Computed values

crystal  symmetry  system  experimental value  functional  remark  result
open-framework Si (Si24)  Cmcm  +1.6% uniaxial strain along [001], other dimensions held  unstrained Si (Fd-3m): hole mass 0.56 m_e (averaged mass)  r2SCAN  -  directional harmonic mean hole mass ⟨1/mh*⟩⁻¹ 0.295 mₑ; strain energy Es 2.599 meV/atom; stress along the uniaxial loading direction (positive for tension) 2.383 GPa
Co2Ga2Se5  P-3m1  on the lattice of Mn2Ga2Se5  -  BEEF-vdW  -  magnetic moment per atom 0.22 μ_B/atom
Li2MgHgN2  R3m  -  -  HSE06  doubtful: it includes the strain energy of another functional's geometry  formation enthalpy -0.11 eV per atom
K3RbPbP2  R3m  -  -  PET-MAD-S 1.6 (machine-learned potential)  -  lowest zone-centre optic mode frequency (negative when imaginary) -145.7 1/cm
Co2NiAg3  P3m1  -1% biaxial strain in the (0001) plane  -  PBEsol  -  magnetic moment per atom 0.67 μ_B/atom
Ag8Pb  I4/mmm  -  -  PBEsol  -  calculated energy gap 0.00 eV
IrBiSe  P213  -0.8% uniaxial strain along [111]  -  PBEsol  -  directional harmonic mean hole mass ⟨1/mh*⟩⁻¹ 0.336 mₑ; strain energy Es 0.705 meV/atom; stress along the uniaxial loading direction (positive for tension) -1.316 GPa
PtCoNi2Al4  Amm2  -  -  HSE06  doubtful: it includes the strain energy of another functional's geometry  formation enthalpy -0.81 eV per atom
Zn3Bi2  P-3m1  -  -  HSE12s  -  calculated energy gap 0.00 eV
Ti3Mo2  R-3m  -  -  HSE06  -  near-Fermi-level density of states (DOS, window half-width ≈ 0.2 eV) 0.720 states/eV per atom
Zr3CrAl2C2  P3m1  -  -  PBEsol  -  near-Fermi-level density of states (DOS, window half-width ≈ 0.2 eV) 0.473 states/eV per atom; spin polarization ratio near the Fermi energy 3.36 %; maximum atom-resolved spin moment 1.144 μ_B
VSnPtS6  Cm  -  -  r²SCAN+D3(BJ)  -  formation enthalpy -0.67 eV per atom
ScMnGe  Pnma  -  -  HSE06  not the ground state  mean atomic volume 18.2 A^3/atom
stannite Cu2CdSnS4  I-42m  uniaxial strain ε = -1% along [100]  unstrained Cu2CdSnS4 (I-42m): band gap 1.45 eV  WC  -  calculated energy gap 0.00 eV
KCdCO3F  P-6m2  -  volume 14.44 Å³/atom (293 K, diffraction)  SevenNet-l3i5+D3(BJ) (machine-learned potential)  -  mean atomic volume 14.3 A^3/atom
WRh2Co  Cmcm  -  -  MACE-MPA-0 (machine-learned potential)  -  lowest zone-centre optic mode frequency (negative when imaginary) 93.71 1/cm
Nb2FeNi9  P4/mmm  -  -  MACE-MPA-0 (machine-learned potential)  -  formation enthalpy -0.16 eV per atom
AlMo3  Fm-3m  -  AlMo3 (Pm-3n): band gap 0 eV (a metal, no gap)  HSE06  -  calculated energy gap 0.00 eV
In2CuAu3Sn3  P3m1  -  -  PBEsol  -  formation enthalpy -0.14 eV per atom
Na3TaF8  C2/c  -2% biaxial strain in the (100) plane  unstrained Na3TaF8 (C2/c): volume 12.42 Å³/atom (diffraction)  r2SCAN  -  mean atomic volume 11.8 A^3/atom
Ga4B3N7  R3m  -  -  HSE06  -  calculated minimum direct band gap 4.068 eV; Hill shear modulus 109.3 GPa; E_Hill 285.6 GPa; elastic stiffness c11 350.9 GPa; elastic stiffness c12 216.4 GPa; elastic stiffness c13 113.2 GPa
Ru2Pd8Ga  C2/m  -  -  PET-OMat-S (machine-learned potential)  without LO-TO splitting  highest optical phonon frequency at Γ 209 1/cm
MnSi6  Cmcm  -  -  optB86b-vdW  -  near-Fermi-level density of states (DOS, window half-width ≈ 0.4 eV) 0.388 states/eV per atom
C2H4O2SSe  Pc  uniaxially strained by -3% along [010], zero transverse strain  -  r²SCAN+D3(BJ)  -  strain energy Es 1.051 meV/atom; stress along the uniaxial loading direction (positive for tension) -1.022 GPa
Sr3Mg2Cu2As4  P-3m1  -  -  PBEsol  -  mean atomic volume 22.9 A^3/atom
TiNb2AlC2  P63/mmc  -  -  PBEsol  -  B0 202 GPa
AgSbS2  R-3m  -  -  r2SCAN  -  energy per atom referenced to the C2/c structure 67.34 meV/atom
SiS2  I4/mcm  -  -  r²SCAN+D3(BJ)  -  onset energy of strong light absorption (abs. coeff. 10/μm) 4.596 eV; reflectivity at 589 nm 13.62 %; refractive index at 589 nm 2.170; extinction coefficient κ (λ = 589 nm) 0.000; refractive index at 193 nm 2.243; extinction coefficient κ (λ = 193 nm) 1.480
SiSn  I-4  (001) plane strained biaxially by +0.8%  -  SevenNet-l3i5 (machine-learned potential)  -  mean atomic volume 27.7 A^3/atom
Ag3Rh3Cu6Al4  Cm  -  -  MACE-MPA-0 (machine-learned potential)  -  B0 127 GPa
V5Pt  C2/m  -  -  PBEsol  -  formation enthalpy -0.30 eV per atom
Ti3Mn5Co3Zn  P3m1  -  -  SevenNet-l3i5 (machine-learned potential)  -  Hill shear modulus 59.80 GPa; E_Hill 161.4 GPa; elastic stiffness c11 276.9 GPa; elastic stiffness c12 134.3 GPa; elastic stiffness c13 125.6 GPa; elastic stiffness c33 282.5 GPa